Simulation summary

Q: What does DFT (PBEsol) give for Cr substituting for Fe (site 2 of 2) in Fe6PtPd in P4/mmm (1 in 24) (remark: doubtful)?
A: The substitution energy E_sub is -0.4 eV.

Task: estimate the DFT (LDA) result for a sheet of In3GaSe3S in Cm (2 layers) (remark: doubtful).
Answer: VBM depth below vacuum 5.9 eV

Q: What does DFT (PBE) give for the (100) surface of PdSeS in P212121 (8.4 Å film) (remark: doubtful: it includes the strain energy of another functional's geometry)?
A: The surface energy σ is 0.6 J m⁻².

Task: estimate the DFT (r2SCAN) result for the (010) facet of Sn2Ge3SeTe4 in Cm, no. 8 (8.5 Å film) (remark: doubtful: the k-mesh, or the interpolation on it, may be too coarse).
Answer: VBM depth below vacuum 4.6 eV

Task: estimate the PBE0 result for a substitutional lead impurity at the scandium site in ScPO4 in I-4, no. 82 (1 in 4).
Answer: calculated maximum bandgap in the neighbourhood of the Fermi energy 4.541 eV, calculated energy separation between the highest filled and lowest empty states 2.116 eV, total spin magnetic moment of the cell 1 Bohr magnetons and highest spin moment of any atom 0.134 Bohr magnetons
As measured, undoped ScPO4 (I41/amd) has an optical gap of 7.0 eV (single crystal, excitonic).

Q: What does SevenNet-0 (machine-learned potential) give for neutral antisite tin on the silicon sublattice (site 1 of 2) in Sn3GeSi2N8 in Pm, no. 6 (28-atom cell, from the pure elements)?
A: The defect formation enthalpy ΔHf is 3.4 eV.

Q: What does DFT (PBEsol) give for Cs2TiCl3Br3 in R3m, no. 160?
A: The harmonic mean of the directional hole effective masses is 1.046 m_e, the shear modulus (VRH average) is 6.05 GPa, the aggregate Young's modulus Y (VRH) is 15.38 GPa, the second-order elastic constant C11 is 20.25 GPa and the second-order elastic constant C12 is 7.24 GPa.

Q: What does DFT (PBE) give for Se in P3121, no. 152 (under -2.25% of biaxial strain in the (0001) plane)?
A: The calculated maximum bandgap in the neighbourhood of the Fermi energy is 0.288 eV and the calculated energy separation between the highest filled and lowest empty states is 0.288 eV.
In experiments on unstrained Se (hexagonal selenium, P3121), the band gap is 1.8 eV (quoted experimental value).

Task: estimate the r2SCAN+D3(BJ) result for a two-dimensional structure of epsilon-GaSe (4 layers).
Answer: calculated E_gap 1.6 eV
Measurements on GaSe (monolayer, P-6m2) find a band gap of 3.5 eV (monolayer, film, scanning tunnelling spectroscopy).

Task: estimate the MACE-MPA-0 (machine-learned potential) result for Hf2ZrTiN4 in Pmmm.
Answer: formation energy from the elements -1.8 eV atom⁻¹

Q: What does DFT (PBE) give for Co2FeAl in P4/mmm?
A: The bulk elastic modulus is 187 GPa.

Q: What does r2SCANh+D4 give for the (10-10) surface of wurtzite ZnO in P63mc (14.2 Å film)?
A: The calculated Eg^dir is 2.044 eV.
In experiments on bulk ZnO (wurtzite, P63mc), the band gap is 3.4 eV (300 K).